## Ruddlesden-Popper Ba2ZrO4 [I4/mmm, No. 139]
SCAN+rVV10 results
theoretical widest band gap in the vicinity of the Fermi level: 3.554 eV
theoretical gap between the highest occupied and lowest unoccupied levels: 3.554 eV

## Sr2AlNbO6 [Fm-3m], Au substituting for Al, 1 in 4
MS-PBEl results
theoretical widest band gap in the vicinity of the Fermi level: 1.129 eV
theoretical gap between the highest occupied and lowest unoccupied levels: 0.000 eV

## VNICl3, S on the Cl site (S_{Cl}) (site 3 of 3) in a sheet, 16.7% S doping
HSE06 results
remark: doubtful
theoretical widest band gap in the vicinity of the Fermi level: 1.399 eV
net magnetic moment of the simulation cell (spin only): 0.000 μB
highest spin magnetic moment among all atomic sites: 0.000 μB

## GeSb2Te4 [R3m, No. 160], W on the Sb site (WSb) (site 2 of 2), 1 out of 8
HSE06 results
theoretical widest band gap in the vicinity of the Fermi level: 0.332 eV
theoretical gap between the highest occupied and lowest unoccupied levels: 0.332 eV
net magnetic moment of the simulation cell (spin only): 3 μB
highest spin magnetic moment among all atomic sites: 2.105 μB

## CsRbLi2Se2 [P4mm]
HSE06 results
theoretical widest band gap in the vicinity of the Fermi level: 3.250 eV
theoretical gap between the highest occupied and lowest unoccupied levels: 3.250 eV

## Ta3O7F [Cmmm, No. 65], S on the O site (SO) (site 3 of 3), 7.14% S doping
HSE06 results
theoretical widest band gap in the vicinity of the Fermi level: 2.794 eV
theoretical gap between the highest occupied and lowest unoccupied levels: 2.794 eV

## Cs2SbSnH [P-1, No. 2], Ti on the Sb site (TiSb), 1 out of 6
r2SCAN results
theoretical widest band gap in the vicinity of the Fermi level: 0.413 eV
theoretical gap between the highest occupied and lowest unoccupied levels: 0.413 eV

## Na2MnGeO4 [Pc], Sb substituting for Mn, 1 in 4
BEEF-vdW results
theoretical widest band gap in the vicinity of the Fermi level: 1.317 eV
theoretical gap between the highest occupied and lowest unoccupied levels: 0.195 eV

## W2Se3Te [P2/m]
vdW-DF2 results
theoretical widest band gap in the vicinity of the Fermi level: 0.829 eV
theoretical gap between the highest occupied and lowest unoccupied levels: 0.829 eV

## Ag2ZnI4 [Pmn21, No. 31], Cd on the Zn site (CdZn), 1 out of 4
GW (G₀W₀@r²SCAN) results
theoretical widest band gap in the vicinity of the Fermi level: 3.536 eV
theoretical gap between the highest occupied and lowest unoccupied levels: 3.536 eV

## CdZnTe2 [P-4m2], Hg substituting for Zn, 1 in 8
SG4 results
theoretical widest band gap in the vicinity of the Fermi level: 0.788 eV
theoretical gap between the highest occupied and lowest unoccupied levels: 0.788 eV

## NaLaCoWO6 [P21/m], neutral Co vacancy, 40-atom cell
PBE0 results
remark: doubtful
theoretical widest band gap in the vicinity of the Fermi level: 1.037 eV

## rutile GeO2 [P42/mnm, No. 136], Nb on the Ge site (NbGe), 1 out of 8
optB86b-vdW results
theoretical widest band gap in the vicinity of the Fermi level: 1.956 eV
theoretical gap between the highest occupied and lowest unoccupied levels: 0.000 eV
experiment: undoped GeO2 (rutile, P42/mnm): optical gap 5.35 eV (direct-allowed transition)

## Rb3GaF6 [P-1, No. 2]
HSE06 results
theoretical widest band gap in the vicinity of the Fermi level: 8.025 eV
theoretical gap between the highest occupied and lowest unoccupied levels: 8.025 eV

## Ca2Ta2O7 [Fd-3m, No. 227]
TM results
theoretical widest band gap in the vicinity of the Fermi level: 2.498 eV
theoretical gap between the highest occupied and lowest unoccupied levels: 2.498 eV

## Pb7SeTe6 [I4/mmm, No. 139]
HSE06 results
theoretical widest band gap in the vicinity of the Fermi level: 1.003 eV
theoretical gap between the highest occupied and lowest unoccupied levels: 1.003 eV

## fergusonite YNbO4 [C2/c, No. 15], Br on the O site (BrO) (4-fold site), 1 out of 16
LDA results
theoretical widest band gap in the vicinity of the Fermi level: 3.091 eV
theoretical gap between the highest occupied and lowest unoccupied levels: 0.099 eV
experiment: undoped YNbO4 (C2/c): band gap 4.1 eV

## WMo3S6Se2 [Imm2], neutral S vacancy (site 2 of 3), 24-atom cell
HISS results
theoretical widest band gap in the vicinity of the Fermi level: 0.902 eV
theoretical gap between the highest occupied and lowest unoccupied levels: 0.902 eV

## beta-U3O8, Er on the U site (ErU) (site 1 of 3), 1 out of 12
HSE06 results
remark: doubtful
theoretical widest band gap in the vicinity of the Fermi level: 1.746 eV
experiment: U3O8 (Amm2): band gap 1.89 eV (film, UV-vis spectroscopy)

## MgNiO2 [Pmmm, No. 47], Fe on the Ni site (FeNi), 1 out of 8
GW (G₀W₀@r²SCAN) results
remark: doubtful
theoretical widest band gap in the vicinity of the Fermi level: 2.330 eV

## KLuO2 [P63/mmc, No. 194], neutral interstitial K (K_{i}), 32-atom supercell
PBEsol results
theoretical widest band gap in the vicinity of the Fermi level: 3.373 eV
theoretical gap between the highest occupied and lowest unoccupied levels: 0.000 eV

## BaYF5 [P4/mmm, No. 123], Ti on the Y site (TiY), 1 out of 4
HSE06 results
remark: doubtful
theoretical widest band gap in the vicinity of the Fermi level: 3.181 eV

## Cs2PSe5 [P-1, No. 2], As on the P site (AsP), 1 out of 4
HSE06 results
theoretical widest band gap in the vicinity of the Fermi level: 2.371 eV
theoretical gap between the highest occupied and lowest unoccupied levels: 2.371 eV

## CdZn5SSe5 [Cm, No. 8], neutral vacancy on the Zn sublattice (VZn) (site 2 of 5), 36-atom supercell
DD-r²SCANH results
theoretical widest band gap in the vicinity of the Fermi level: 2.132 eV

## Tl2PdBr4 [P4/mmm, No. 123], neutral vacancy on the Br sublattice (VBr), 28-atom supercell
PBEsol results
theoretical widest band gap in the vicinity of the Fermi level: 0.437 eV
theoretical gap between the highest occupied and lowest unoccupied levels: 0.176 eV

## Cd4Zn3S5Te2 [R3m, No. 160], neutral Te-on-Cd antisite (TeCd) (site 2 of 4), 42-atom supercell
PBE0 results
theoretical widest band gap in the vicinity of the Fermi level: 1.337 eV
theoretical gap between the highest occupied and lowest unoccupied levels: 1.337 eV

## CdZn3Se4 [Cm]
HSE06 results
theoretical widest band gap in the vicinity of the Fermi level: 2.086 eV
theoretical gap between the highest occupied and lowest unoccupied levels: 2.086 eV
experiment: CdZn3Se4 (alloy, F-43m): band gap 2.46 eV (film, 15 K, photoluminescence)

## Ba3SeO6 [R-3], neutral O vacancy, 30-atom cell
r2SCAN results
theoretical widest band gap in the vicinity of the Fermi level: 2.358 eV
theoretical gap between the highest occupied and lowest unoccupied levels: 2.358 eV

## MgZn5S3Te3 [P3m1], neutral Te vacancy (site 3 of 3), 36-atom cell
r2SCAN results
theoretical widest band gap in the vicinity of the Fermi level: 0.624 eV
theoretical gap between the highest occupied and lowest unoccupied levels: 0.624 eV

## Ruddlesden-Popper Ba2SnO4 [I4/mmm], Bi substituting for Sn, 1 in 5
HSE06 results
theoretical widest band gap in the vicinity of the Fermi level: 1.850 eV
theoretical gap between the highest occupied and lowest unoccupied levels: 0.958 eV
net magnetic moment of the simulation cell (spin only): 1 μB
highest spin magnetic moment among all atomic sites: 0.234 μB

## ordered Sc0.2Al0.8N [I-4m2, No. 119], neutral vacancy on the Sc sublattice (VSc), 50-atom supercell
DD-r²SCANH results
remark: doubtful
theoretical widest band gap in the vicinity of the Fermi level: 1.766 eV
experiment: Sc0.2Al0.8N (alloy, P63mc): band gap 5.0 eV (film, absorption edge from spectroscopic ellipsometry)

## HfSi2C3 [Imm2], Lu substituting for Hf, 1 in 9
HSE06 results
theoretical widest band gap in the vicinity of the Fermi level: 0.466 eV
theoretical gap between the highest occupied and lowest unoccupied levels: 0.335 eV
net magnetic moment of the simulation cell (spin only): 1 μB
highest spin magnetic moment among all atomic sites: 0.214 μB